Simulation summary

W5GeSi2 (Ima2), +1.2% biaxial strain in the (100) plane
functional: PET-MAD-S 1.6 (machine-learned potential)
volume: 14.7 Å³/atom

TlBi (Pm3̄m, #221)
functional: DFT-PBEsol
volume: 29.3 Å³/atom

Na₇LiB₄O₁₀ (P1, #1)
functional: MACE-MPA-0 (machine-learned potential)
volume: 11.7 Å³/atom

Co₃Cu₂ (P3m1, #156), +1% (0001) biaxial strain
functional: MEAM (force field)
volume: 11.6 Å³/atom

rutile (titanium dioxide), +2.4% (001) biaxial strain
functional: DFT-PBEsol
volume: 10.7 Å³/atom
observed: unstrained TiO2 (P42/mnm): volume 10.39 Å³/atom (diffraction)

La2RuAlO6 (P4/mmm), at 5 GPa
functional: MACE-MPA-0 (machine-learned potential)
volume: 11.6 Å³/atom

rocksalt lead selenide
functional: DFT-PBE
volume: 30.0 Å³/atom
observed: volume 28.67 Å³/atom (298 K, diffraction)

PdMoTe₄ (P3̄m1, #164)
functional: DFT (LDA)
volume: 24.5 Å³/atom

AlPO4 (I-4), -1.2% uniaxial strain along [110]
functional: DFT-PBEsol
volume: 15.6 Å³/atom
observed: unstrained AlPO4 (P3121): volume 12.86 Å³/atom (diffraction)

Sr₂TiCoO₆ (P4/mmm, #123)
functional: CHGNet 0.3.0 (machine-learned potential)
volume: 11.8 Å³/atom

PtSTe (R3m)
functional: r2SCAN+D3(BJ)
volume: 21.7 Å³/atom

NbWS₄ (P6̄m2, #187)
functional: PBE+D3(BJ)
volume: 18.0 Å³/atom

CoNiAl₂ (Cmmm, #65), +1% (001) biaxial strain
functional: DFT-PBE
volume: 12.0 Å³/atom

LaScNb2O8 (I-4), +1.5% uniaxial strain along [001]
functional: MACE-MPA-0 (machine-learned potential)
volume: 13.1 Å³/atom

Zn₃S₂Se (P3m1, #156), +1% (0001) biaxial strain
functional: PET-OMat-S (machine-learned potential)
volume: 21.6 Å³/atom

Na₃BrI₂ (P3̄m1, #164), +1% (0001) biaxial strain
functional: DFT-PBEsol
volume: 30.8 Å³/atom